Simulation summary

Ti5C4Bi (R-3m, No. 166)
functional: r2SCAN
ΔEf: -0.81 eV atom⁻¹

2H ε-gallium selenide
functional: rev-vdW-DF2
magnetic moment: 0.00 Bohr magnetons per atom

BaCaSn (P4/nmm, No. 129)
functional: r2SCAN
magnetic moment: 0.00 Bohr magnetons per atom

RbNa2Ba2H4Br2F (I4/mmm)
functional: r2SCAN
volume per atom: 21.7 Å³/atom

MgPtTe(110) (F-43m, No. 216)
functional: r2SCAN
work function φ: 3.98 eV

Bi4Se5S (C2/m)
functional: r2SCAN+rVV10
bulk modulus B0: 34 GPa

Ca8MgCd3As4Te6 (Pm, No. 6)
functional: HSE06
calculated electronic band gap: 1.74 eV

YCI (C2/m, No. 12)
functional: rev-vdW-DF2
magnetic moment: 0.00 Bohr magnetons per atom

orthorhombic magnesium silicon nitride (Pna21, No. 33)
functional: HSE06
calculated min. direct gap: 6.02 eV
observed: MgSiN2 (Pna21): smallest direct gap = 6.35 eV (film, optical transmittance)

Cs2WO3 (Immm, No. 71)
functional: r2SCAN+rVV10
remark: the magnetic order is undecided
magnetic moment: 0.09 Bohr magnetons per atom

CuAl3PN5 (C2221)
functional: r2SCAN
volumetric mass density: 4.06 g/cm3
E_hull (compound itself excluded from the hull): 24 meV atom⁻¹
cohesive energy per atom: 5.30 eV atom⁻¹

GaAsS4 (I-4)
functional: r2SCAN+rVV10
volumetric mass density: 3.25 g/cm3
E_hull (compound itself excluded from the hull): 64 meV atom⁻¹
cohesive energy per atom: 3.41 eV atom⁻¹

CoSc9Al2Ta3Nb9O48 (P1, No. 1)
functional: r2SCAN
bulk modulus B0: 192 GPa

Sr3Ag2As3 (Cmcm, No. 63)
functional: r2SCAN
E_hull (compound itself excluded from the hull): 50 meV atom⁻¹
density of states at the Fermi level: 0.31 per eV per atom

gersdorffite-P213 (nickel arsenic sulfide)
functional: r2SCAN
volumetric mass density: 5.97 g/cm3
E_hull (compound itself excluded from the hull): -22 meV atom⁻¹
cohesive energy per atom: 3.86 eV atom⁻¹
density of states at the Fermi level: 0.49 per eV per atom
observed: density = 5.964 g/cm³ (gersdorffite, 299 K, X-ray diffraction)

Ta2W2O11 (C2/m, No. 12)
functional: r2SCAN+rVV10
ΔEf: -2.68 eV atom⁻¹

Pt5SnSb (P4/mmm, No. 123)
functional: r2SCAN
magnetic moment: 0.00 Bohr magnetons per atom

Ba7ZnIr8F48 (P1)
functional: HSE06
calculated electronic band gap: 1.93 eV

GaAsO3 (R-3)
functional: r2SCAN+rVV10
volume per atom: 13.1 Å³/atom

calcium bromide (CaBr2) (Pa-3, No. 205)
functional: r2SCAN+rVV10
magnetic moment: 0.00 Bohr magnetons per atom

AuVO4 (C2/c, No. 15)
functional: r2SCAN+U
volume per atom: 15.4 Å³/atom

Ba6Sr4V6O25 (P3), (0001) surface
functional: r2SCAN
remark: may be polar
specific surface energy: 0.63 J m⁻²

Mg3BeTe4 (I-42m)
functional: r2SCAN
volumetric mass density: 4.01 g/cm3
E_hull (compound itself excluded from the hull): 30 meV atom⁻¹
cohesive energy per atom: 3.13 eV atom⁻¹

Ba2CaSnTe4 (Cm, No. 8)
functional: HSE06
volume per atom: 39.4 Å³/atom

K2CaTiO4 (Pbcm, No. 57)
functional: r2SCAN+rVV10
ΔEf: -2.79 eV atom⁻¹

Li24BeZn7P4 (P3m1, No. 156)
functional: r2SCAN
bulk modulus B0: 42 GPa

CaY3Si8CN13 (P3)
functional: r2SCAN
calculated electronic band gap: 3.61 eV

Sc2Zr7N10(10-1) (C2/m, No. 12)
functional: r2SCAN
specific surface energy: 1.40 J m⁻²

K2PtTe3 (C2/m, No. 12)
functional: r2SCAN+rVV10
magnetic moment: 0.00 Bohr magnetons per atom

CoPd2 (I4/mmm), (001) surface, slab: large
functional: RPBE
energy of oxygen adsorption with the revised Perdew–Burke–Ernzerhof (RPBE) functional: 1.74 eV

Tl2In2SiSe6 (I4/mcm, No. 140)
functional: r2SCAN+rVV10
volumetric mass density: 6.00 g/cm3
cohesive energy per atom: 3.42 eV atom⁻¹

LiAg24Ca7F48 (Cmm2, No. 35)
functional: r2SCAN
remark: the magnetic order is undecided
min(E_non-FM) − EFM: -3 meV per magnetic atom